Within HSE, La₂SrO₄ [Fd3̄m] is found to have a calculated least direct gap of 5.16 eV, a density of 5.23 g/cm³ and an energy above competing phases of 61 meV/atom. Within r²SCAN, Ga₂Fe₅Si [I4/mmm] is found to have a net magnetic moment of 0.0 μB per atom. Within r²SCAN, Co₄Y₃B₄N₃ [I4/mmm] is found to have a volume of 11 Å³ per atom. Within r2SCAN+rVV10, zircon-type VBiO₄ is found to have a density-of-states mass of the electrons of 6.11 mₑ, a density-of-states mass of the holes of 1.59 mₑ, an electrons' least distance to the next band, among the states near their edge of 0.36 eV, an electron mass in the lightest direction of 0.55 mₑ, an electron mass in the heaviest direction of 5.70 mₑ and a distance from the electrons' edge to the other spin's of 0.00 eV. Y2Ge2O7 [P43212] was studied in r²SCAN, where its depth of the self-trapped hole's level equals 2.17 eV and its hole self-trapping energy equals 0.912 eV. Within r²SCAN, Ti₇ZrSr₈O₂₄ [I4mm] is found to have a volume of 12 Å³ per atom. Within r²SCAN, U₂O₅ [Pbam] is found to have a capacity on filling it with Li of 24 mAh/g. Within rev-vdW-DF2, Sn₁₅TiH₆₄ [P1] is found to have a calculated band gap of 1.8 eV. Within r²SCAN, Zn₃Ca₄Si [Pmm2] is found to have a formation energy of -0.3 eV per atom. Y₄N₂Te₂S [C2/m] was studied in HSE, where its calculated least direct gap equals 1.77 eV and its calculated band gap with spin-orbit coupling equals 1.48 eV. Within r²SCAN, Mg₂GeO₄ (100) [Pnma] is found to have a surface energy of 1.1 J/m². Within r2SCAN+U, Ti₂Cr₂LaCa₃O₁₂ [P1] is found to have a largest atomic moment of 2.25 μB, a magnetisation of 0.00 T and a lead of parallel spins over the best other order of -11 meV per magnetic atom. Within r2SCAN+rVV10, Gd₂AsI₂ [P3̄m1] is found to have a formation energy of -1.7 eV per atom. Pb₂Rb₂Te₃ (210) [Pnma] was studied in r2SCAN+rVV10, where its surface energy equals 0.3 J/m². PtCuSbS₂ [Cmc2₁] was studied in r²SCAN, where its formation energy equals -0.5 eV per atom. Within r2SCAN+U, Ni₈GaSn₈O₄₈B₁₅ [R3] is found to have a volume of 10 Å³ per atom. GaLi₄F₇ [F4̄3m] was studied in r2SCAN+rVV10, where its volume equals 11 Å³ per atom. Al₄ZnNi₂La (001) [Immm] (treated as non-magnetic) was studied in r²SCAN, where its surface energy equals 1.5 J/m². Within HSE06 with spin-orbit coupling where it matters, over all directions, Be₂GeSiN₄ [Pc] is found to have a mean electron effective mass of 0.53 electron masses. Sc₃Si₂ [P4/mbm] was studied in r2SCAN+rVV10, where its calculated band gap equals 0.0 eV. Within HSE, Ti₄Sr₃BaO₁₂ [Im3̄m] is found to have a calculated band gap of 3.4 eV. Measurements on Ba0.25Sr0.75TiO3 (alloy, Pm-3m) find a band gap of 3.4 eV (film, UV-vis spectrophotometry). Al₅As₃S₃ [Pmm2] was studied in r2SCAN+rVV10, where its formation energy equals -0.9 eV per atom. wurtzite LiCl was studied in DD-r2SCANH, where its excess of the least direct gap over the band gap by DD-r2SCANH equals 0.00 eV. Within a search for surface states (r2SCAN), SrHo2Al2O7 [I4/mmm] (remark: 4f levels left out) is found to have a calculated reach of filled surface states into the gap of 0.12 eV.